First-principles data

LaYSiSe (No. 160)
functional: OFR2
mean atomic volume: 26.4 Å3/atom

LiSbS (No. 11)
functional: vdW-DF3-opt2
mean atomic volume: 23.1 Å3/atom

Ni3SnN (No. 221), +1.5% biaxial strain in the (111) plane
functional: MACE-MPA-0 (machine-learned potential)
mean atomic volume: 12.0 Å3/atom

In3GaSe2S2 (No. 160)
functional: HSE06+D3(BJ)
mean atomic volume: 25.5 Å3/atom

NbRh2Zn (Fmmm)
functional: PBEsol
mean atomic volume: 14.3 Å3/atom

NiAs-type AlAs (P63/mmc)
functional: r2SCAN
mean atomic volume: 18.1 Å3/atom
observed: AlAs (F-43m): volume = 22.67 Å³/atom (diffraction)

ZnTe (No. 160)
functional: r2SCAN
mean atomic volume: 28.6 Å3/atom
observed: ZnTe (F-43m): volume = 28.22 Å³/atom (diffraction)

IrRh (R-3m)
functional: r2SCAN
mean atomic volume: 14.0 Å3/atom

Sc2BiS (No. 12)
functional: r²SCAN+SOC
mean atomic volume: 21.9 Å3/atom

CaF2-type CoSi2, +2% biaxial strain in the (110) plane
functional: LDA
mean atomic volume: 12.6 Å3/atom
observed: unstrained CoSi2 (Fm-3m): volume = 12.87 Å³/atom (diffraction)

TiIrCoAl (No. 216), at 4 GPa
functional: r²SCAN+rVV10
mean atomic volume: 13.1 Å3/atom

CuBiZrS4 (No. 74), at 0.5 GPa
functional: SevenNet-0 (machine-learned potential)
mean atomic volume: 22.4 Å3/atom

CrB3 (No. 166)
functional: r2SCAN
mean atomic volume: 7.9 Å3/atom

MgRhNiIn (F-43m)
functional: HSE06
mean atomic volume: 15.0 Å3/atom

Hf2Mo (No. 139)
functional: OFR2
mean atomic volume: 19.3 Å3/atom

ordered Cd0.25Hg0.75Te (No. 121)
functional: r2SCAN
mean atomic volume: 35.5 Å3/atom

Cs2SnCl4Br2 (C2/m)
functional: r²SCAN+D3(BJ)
mean atomic volume: 32.1 Å3/atom

cubic Cu3N, +1.6% biaxial strain in the (110) plane
functional: HISS
mean atomic volume: 14.0 Å3/atom
observed: unstrained Cu3N (Pm-3m): volume = 13.87 Å³/atom (diffraction)

Zr3RuPt2 (No. 123)
functional: SG4
mean atomic volume: 17.8 Å3/atom

BaTa2P2 (No. 139)
functional: HSE06
mean atomic volume: 21.9 Å3/atom

Cu3AsSe3S (R3m), at 1 GPa
functional: PBEsol
mean atomic volume: 19.9 Å3/atom

KHS (P21/m)
functional: PBEsol
mean atomic volume: 22.3 Å3/atom

CaSrSi (F-43m)
functional: HSE12s
mean atomic volume: 34.0 Å3/atom
observed: CaSrSi (Pnma): volume = 30.63 Å³/atom (diffraction)

Cs2InBr5 (No. 123)
functional: r2SCAN
mean atomic volume: 41.6 Å3/atom

Na2ZnSnSe4 (No. 121)
functional: r2SCAN
mean atomic volume: 28.6 Å3/atom

Ti5Pd (Cmmm), +2% uniaxial strain along [100]
functional: PBEsol
mean atomic volume: 16.0 Å3/atom

MgIn2Se4 (No. 121), -0.8% biaxial strain in the (110) plane
functional: PBEsol
mean atomic volume: 27.4 Å3/atom

GeSbTe3 (P21/m), at 0.5 GPa
functional: rVV10
mean atomic volume: 31.5 Å3/atom

LaRhGe (No. 129)
functional: r2SCAN
mean atomic volume: 22.1 Å3/atom

CuAlSeTe (Cc)
functional: PBEsol
mean atomic volume: 23.9 Å3/atom

Ba2BN2Br (R-3m)
functional: PBEsol
mean atomic volume: 24.6 Å3/atom

GdSnO (No. 12)
functional: SevenNet-l3i5 (machine-learned potential)
mean atomic volume: 21.8 Å3/atom